AlLiPCl (space group P6₃mc)
functional: PBE
density of electronic states g(E) within roughly 0.2 eV on either side of the Fermi level: 0.407 states/eV per atom

CuMgO₂ (space group Pmn2₁)
functional: PBE
density of electronic states g(E) within roughly 0.2 eV on either side of the Fermi level: 0.908 states/eV per atom
maximum local spin moment: 0.001 Bohr magnetons

Cu3Au-type Ir₃Ta, biaxial ε∥ = +0.75%, (001) plane
functional: PBEsol
density of electronic states g(E) within roughly 0.2 eV on either side of the Fermi level: 0.367 states/eV per atom
Fermi-surface average of vF: 6.068 10⁵ m/s
total energy per atom referenced to zero strain: 2.976 meV atom⁻¹
avg. in-plane stress (+ = tension): 4.413 GPa

PdCo (space group P4/mmm), biaxial ε∥ = +2%, (001) plane
functional: vdW-DF
density of electronic states g(E) within roughly 0.2 eV on either side of the Fermi level: 1.400 states/eV per atom
Fermi-surface average of vF: 2.913 10⁵ m/s
spin polarization P close to the Fermi level: -82.38 %
maximum local spin moment: 1.875 Bohr magnetons
expt.: unstrained Co0.5Pd0.5 (alloy, Fm-3m): ordered moment = 1.97 μB (for Co, magnetic diffuse neutron scattering)